First-principles data

We ran DFT-LDA on ordered W0.25Mo0.75C [P6_3/mmc] (-1.2% (0001) biaxial strain) and found that its volume is 10.0 Å³/atom.

In experiments on FePt3 (disordered, Fm-3m), the saturation moment per atom is 1 μB (disordered by plastic deformation, 24.9 at.% Fe). We ran SCAN on L12 FePt3 (remark: not the ground state) and found that its magnetic moment is 1.16 μB/atom.

When N3Ti2Zr [P-3m1] (under 5 GPa pressure) is calculated with GGA-PBEsol (remark: without LO-TO splitting), the highest zone-center phonon is 607 cm-1.

We ran PBE+SOC on Al2LuO6Y [I-42m] and found that its volume is 10.2 Å³/atom.

When FeNiO3 [R-3] (+2% biaxial strain in (10-10), no Poisson relaxation) is calculated with GGA-PBE, the density of states within about 0.2 eV of the Fermi level is 0.666 states/eV per atom, the largest spin moment on one atom is 1.387 μB, the energy relative to the unstrained cell is 9.275 meV/atom and the mean in-plane stress, positive in tension is 8.109 GPa.

When hcp Ti is calculated with PET-OMAD-S (machine-learned potential), the lowest optical phonon at the zone centre (negative if imaginary) is 135.9 cm⁻¹.

When GeSiTa [I4mm] (with the lattice vectors of WGeSi) is calculated with GGA-PBE, the mean distance to the nearest neighbour is 2.673 Å and the mean distance from the Ta site to its 10 nearest neighbours is 2.688 Å.

We ran GGA-PBE on a 2D form of BrCdI (remark: without LO-TO splitting) and found that its highest zone-center phonon is 153 cm-1.

We ran r2SCAN meta-GGA on ordered Sn0.5Ge0.5O2 [I-4m2] ([001] axis strained uniaxially by +2.4%) and found that its energy relative to the unstrained cell is 3.211 meV/atom and its uniaxial stress, positive in tension is 3.736 GPa.

We ran GGA-PBE on Fe2C [Pnnm] (spins alternating (001) planes) (remark: doubtful: it includes the strain energy of another functional's geometry) and found that its energy relative to the ferromagnetic start is 107.1 meV per Fe atom.

As measured, WSi2 (I4/mmm) has a volume of 13.48 Å³/atom (diffraction). When tetragonal WSi2 [I4/mmm] is calculated with revPBE, the volume is 13.8 Å³/atom.

We ran GGA-PBEsol on Cd4S3Se3Zn2 [P3m1] and found that its elastic constant C13 is 42.32 GPa, its elastic constant C33 is 107.4 GPa, its elastic constant C44 is 16.53 GPa, its Poisson's ratio (Hill average) is 0.355, its longitudinal speed of sound in a polycrystal is 4.058 km/s and its transverse speed of sound in a polycrystal is 1.925 km/s.